DFT results

V2Co (I4/mcm)
functional: HSE06
mean atomic volume: 12.2 Å^3/atom

MgZn2O3 (P3m1), at 15 GPa
functional: PET-OMAD-S+D3(BJ) (machine-learned potential)
mean atomic volume: 10.6 Å^3/atom

hexagonal LaPd3Au2 (P6/mmm, no. 191)
functional: r2SCAN
mean atomic volume: 19.5 Å^3/atom

antifluorite Na2S (Fm-3m)
functional: PET-OMAD-S (machine-learned potential)
mean atomic volume: 23.0 Å^3/atom
measured: volume 23.39 Å³/atom (diffraction)